{"formula": "ScGdGe", "sg": "I4/mmm", "case": "(100) facet, 6.3 Å film", "xc": "HSE06", "remark": "doubtful: it includes the strain energy of another functional's geometry", "surface energy γ [J/m2]": 1.35}
{"formula": "Ti3ZrC2S2", "sg": "P3m1", "case": "V_{Zr}^{0}, 32-atom cell", "xc": "r²SCAN", "electronic DOS in a window of about ±0.4 eV centered on the Fermi energy [states/eV per atom]": 0.323}
{"formula": "LaBa8", "sg": "I4/mmm", "case": "(100) facet, 6.3 Å film", "xc": "r²SCAN", "E_vac − EF [eV]": 2.46}
{"formula": "Ir8Mg5CdSi2", "sg": "Amm2", "xc": "r²SCAN", "density ρ [g/cm^3]": 13.29, "average nearest-neighbor distance [Å]": 2.596, "a [Å]": 6.045, "b lattice parameter [Å]": 6.051, "cell parameter along the c axis [Å]": 12.49, "Cd–neighbour distance averaged over the 8 closest atoms [Å]": 2.733}
{"formula": "Ga2La", "sg": "P6/mmm", "xc": "BEEF-vdW", "average volume per atom [Å3/atom]": 24.3, "experiment": "volume = 23.79 Å³/atom (diffraction)"}
{"formula": "SnPd6La2", "sg": "P-3m1", "case": "(10-11) facet, 7.7 Å film", "xc": "mBEEF", "E_vac − EF [eV]": 2.97}
{"formula": "Al7GaAs4Sb4", "sg": "R3", "case": "Ga_{As}^{0} (next to 3 Al and 1 Ga), 32-atom cell, from the pure elements", "xc": "r²SCAN", "formation enthalpy [eV]": 1.67}
{"formula": "Ba2GaSnAs", "sg": "P21/m", "case": "(010) surface, 4.6 Å film", "xc": "HSE12", "calculated direct gap Eg,dir [eV]": 1.633}
{"formula": "Sn2GeSi", "sg": "P63mc", "xc": "optB86b-vdW", "electronic DOS in a window of about ±0.4 eV centered on the Fermi energy [states/eV per atom]": 0.231}
{"formula": "Sc5SbSe4", "sg": "Immm", "case": "(100) surface, 11.0 Å film", "xc": "BEEF-vdW", "E_vac − EF [eV]": 3.57}
{"formula": "SiSbSe3", "sg": "R-3", "case": "two-dimensional crystal, 1 layer", "xc": "r²SCAN+D3(BJ)-ATM+SOC", "IP [eV]": 5.56}
{"formula": "TaNbAsP", "sg": "Cc", "case": "Si substituting for As (site 1 of 2), 1 in 8", "xc": "r²SCAN", "substitutional energy [eV]": 1.00}
{"formula": "Mo4W2Ta", "sg": "I4mm", "case": "(110) facet, 11.1 Å film", "xc": "vdW-DF2", "remark": "doubtful", "electronic DOS in a window of about ±0.2 eV centered on the Fermi energy [states/eV per atom]": 0.743}
{"formula": "AlRu4Ta2Ti", "sg": "R-3m", "xc": "HSE06", "remark": "doubtful: it includes the strain energy of another functional's geometry", "E_f [eV per atom]": -0.88}
{"formula": "Mo5Pt4", "sg": "I4/mmm", "case": "neutral Mo vacancy (next to 6 Mo and 6 Pt), 27-atom cell, Mo-rich", "xc": "r²SCAN", "formation enthalpy [eV]": 2.12}
{"formula": "Zr2HfS3Te3", "sg": "P1", "case": "two-dimensional crystal, 3 layers", "xc": "LDA", "E_vac − EF [eV]": 5.35}
{"formula": "Ca2MgZnBi4", "sg": "C2", "case": "Au substituting for Zn, 1 in 4", "xc": "r²SCAN", "a [Å]": 6.340, "b lattice parameter [Å]": 6.339, "cell parameter along the c axis [Å]": 11.85, "mean dopant–neighbour distance over the 8 closest atoms [Å]": 3.007, "ΔV_atom/V_atom [%]": -0.394}
{"formula": "CdZn5Se3Te3", "sg": "Cm", "case": "Au substituting for Zn (site 3 of 5), 1 in 15", "xc": "LDA", "calculated widest gap in the density of states around EF [eV]": 0.739, "calculated HOMO-LUMO gap [eV]": 0.000}
{"formula": "Mg2C3", "sg": "C2/m", "case": "Ge_{C} (5-fold site), 1 in 24", "xc": "mBEEF", "remark": "doubtful: it includes the strain energy of another functional's geometry", "substitutional energy [eV]": 2.55}
{"formula": "Co3Ir5", "sg": "Cmmm", "xc": "r²SCAN", "electronic DOS in a window of about ±0.4 eV centered on the Fermi energy [states/eV per atom]": 1.097, "DOS spin polarization near EF [%]": -16.49, "maximum site-projected spin moment [μ_B]": 1.994}
{"formula": "Hf4SnGe", "sg": "P4/mcc", "case": "(101) surface, 6.3 Å film", "xc": "HSE06", "remark": "doubtful: it includes the strain energy of another functional's geometry", "surface energy γ [J/m2]": 1.88}
{"formula": "Al2Ru4Sc5Lu", "sg": "I4/mmm", "xc": "r²SCAN", "E_f [eV per atom]": -0.62}
{"formula": "Ag2Pt", "sg": "P-3m1", "case": "(10-11) facet, 11.4 Å film", "xc": "LDA", "electronic DOS in a window of about ±0.2 eV centered on the Fermi energy [states/eV per atom]": 0.399}
{"formula": "SrAu2SiTe3Se", "sg": "P1", "xc": "HSE06", "average volume per atom [Å3/atom]": 31.8}